Calculated properties

Pb6SeTe5 (C2/m, #12) (under biaxial strain of +1.2% in the (100) plane) was studied in PET-OMAD-S (machine-learned potential), where its average volume per atom equals 32.8 A^3/atom.

Hf2Pd (I4/mmm, #139) was studied in PBE, where its average volume per atom equals 19.5 A^3/atom. In experiments on it, the volume is 19.48 Å³/atom (diffraction).